* β-cuprous iodide (P63mc, No. 186): PBEsol elastic constant C13 32.61 GPa, elastic constant C33 86.25 GPa, elastic constant C44 13.69 GPa, Poisson's ratio (Hill average) 0.348, longitudinal speed of sound in a polycrystal 3.428 km/s, transverse speed of sound in a polycrystal 1.655 km/s; vs observed: CuI (zincblende, F-43m): longitudinal speed of sound = 2.797 km/s (single crystal, 300 K, Hill average of single-crystal constants, ultrasonic pulse)
* NaLiBr2 (sodium lithium bromide) (P4/mmm, No. 123): PBE energy of mixing from NaBr and LiBr in the Fm-3m structure 29.99 meV/atom
* sodium antimony hexafluoride (Fm-3m, No. 225), at 3 GPa: PBEsol volume 17.0 Å³ per atom; vs observed: NaSbF6 (Fm-3m) at ambient pressure: volume = 17.13 Å³/atom (diffraction)
* CuAu-ordered Ga2PAs: GFN1-xTB (tight binding) volume 23.2 Å³ per atom
* intermetallic RuMo (R-3m, No. 166), on the lattice of RuNi: RPBE density of states within about 0.2 eV of the Fermi level 0.894 states/eV per atom, mean Fermi velocity 6.500 10⁵ m/s
* TaTiC (tantalum titanium carbide) (P3m1, No. 156): PBEsol density of states within about 0.2 eV of the Fermi level 0.965 states/eV per atom, mean Fermi velocity 2.715 10⁵ m/s, Drude plasma energy (mean over directions) 4.366 eV, Drude plasma energy (in the basal plane) 4.342 eV, Drude plasma energy (along c) 4.413 eV, resistivity times mean free path, ρλ (mean over directions) 8.059 10⁻¹⁶ Ω m²
* Zr3WN4 (zirconium tungsten nitride) (Pm-3m, No. 221): PET-OMat-S (machine-learned potential) (remark: without LO-TO splitting) highest zone-center phonon 499 cm⁻¹
* SnSiO4 (Cmmm, No. 65), on the lattice of SnGeO4: PBE theoretical band gap 1.12 eV